Simulation summary

AlClS (space group No. 11) | r2SCAN+D3(BJ) (remark: without LO-TO splitting) | highest zone-center phonon: 598 cm⁻¹
FeOPdTe (space group No. 129) | GGA-PBEsol (remark: without LO-TO splitting) | highest zone-center phonon: 563 cm⁻¹
Cu4HfMg2Zr (space group No. 123) | PET-MAD-S 1.6 (machine-learned potential) (remark: without LO-TO splitting) | highest zone-center phonon: 279 cm⁻¹
AuAgIn3Sn (space group Pmm2), at 1.5 GPa | PET-MAD-S 1.6 (machine-learned potential) (remark: without LO-TO splitting) | highest zone-center phonon: 150 cm⁻¹
CsGe2KPd (space group No. 187) | GGA-PBEsol (remark: without LO-TO splitting) | highest zone-center phonon: 391 cm⁻¹
H4KMgRb (space group No. 107), under 20 GPa pressure | GGA-PBEsol (remark: without LO-TO splitting) | highest zone-center phonon: 1836 cm⁻¹
Hf2O7Pb2Sr (space group No. 139) | PET-MAD-S 1.6 (machine-learned potential) (remark: without LO-TO splitting) | highest zone-center phonon: 740 cm⁻¹
Ru3Zr5 (space group No. 123), under uniaxial strain of -0.75% in the [110] direction | CHGNet 0.3.0 (machine-learned potential) (remark: without LO-TO splitting) | highest zone-center phonon: 171 cm⁻¹
Au2Mg2Y (space group No. 139) | HSE (remark: without LO-TO splitting) | highest zone-center phonon: 330 cm⁻¹
calcium trisulfide (space group No. 41), cell parameters taken from SrS3 | PET-OMAD-S (machine-learned potential) (remark: without LO-TO splitting) | highest zone-center phonon: 465 cm⁻¹
PdSb3Zr2 (space group No. 115) | r²SCAN (remark: without LO-TO splitting) | highest zone-center phonon: 192 cm⁻¹
Hg4Zn2S3Se3 (space group P3m1) | r²SCAN (remark: without LO-TO splitting) | highest zone-center phonon: 315 cm⁻¹
ScBrI2 (space group P21/m) | GGA-PBEsol (remark: without LO-TO splitting) | highest zone-center phonon: 255 cm⁻¹
MgO5SnZn3 (space group No. 44) | SevenNet-l3i5 (machine-learned potential) (remark: without LO-TO splitting) | highest zone-center phonon: 530 cm⁻¹
2H-vanadium(IV) selenide (space group No. 194) | BEEF-vdW (remark: without LO-TO splitting) | highest zone-center phonon: 338 cm⁻¹
wolframite-type zinc molybdenum oxide, biaxially strained by -3% in the (100) plane | r²SCAN (remark: without LO-TO splitting) | highest zone-center phonon: 886 cm⁻¹; vs expt.: unstrained ZnMoO4 (P2/c): highest zone-centre phonon = 878 cm⁻¹ (powder, FT-Raman)